Compound  Symmetry  Case  observed  Method  Remark  Result
Ir2PtNiSi4  Pm  (100) plane strained biaxially by -1.2%  -  PBEsol  -  unit-cell edge length a 5.362 Å; unit cell dimension b 3.456 Å; cell parameter along the c axis 5.910 Å; ρ_calc 11.38 g/cm3; average nearest-neighbor distance ⟨dNN⟩ 2.366 Å; minimum first-shell distance around Pt 2.380 Å
AgAl3  C2/m  initial structure: C2/m  -  WC  -  average DOS within approximately ±0.2 eV of the Fermi level 0.365 states/eV per atom; energy per atom referenced to the P-1 structure 0.00 meV per atom
HfZr6TiN8  P2/m  -  -  AM05  -  average DOS within approximately ±0.4 eV of the Fermi level 0.339 states/eV per atom
Zr4ZnAlC2  P-6m2  -  -  PET-OMat-S (machine-learned potential)  -  bulk modulus K 108 GPa
Pd3Cu3Si2  Pmmm  -  -  SevenNet-l3i5 (machine-learned potential)  without LO-TO splitting  highest optical phonon frequency at Γ 227 cm^-1
GdGa3O6  C2/m  -  -  PBE  -  theoretical VBM–CBM gap 2.33 eV
cubic perovskite STO  -  -  smallest direct gap 3.75 eV (perovskite, ellipsometry)  r2SCAN0  -  theoretical minimum direct band gap 4.797 eV
Cd2SnZnO4  Pm  (001) plane strained biaxially by -1.2%  -  MACE-MPA-0+D3(BJ) (machine-learned potential)  -  E(ε) − E(0) 1.508 meV per atom; average in-plane normal stress (+ tensile, − compressive) -1.328 GPa
OsP2 (osmium diphosphide)  Pnnm  keeping the OsAs2 lattice  unstrained OsP2 (Pnnm): optical gap 1.2 eV (ceramic, 298 K, diffuse reflectance)  HSE06  -  theoretical VBM–CBM gap 1.23 eV
SrNi2Sn2  P4/nmm  -  -  PBE  -  volume per atom 21.2 Å^3/atom
CsLuHf2O6  Amm2  P = 1.5 GPa  -  LDA  -  theoretical VBM–CBM gap 3.88 eV
jadeite (NaAlSi2O6)  C2/c  (001) plane strained biaxially by +0.75%  unstrained NaAlSi2O6 (C2/c): volume 10.03 Å³/atom (166 K, diffraction)  PBE  -  volume per atom 10.6 Å^3/atom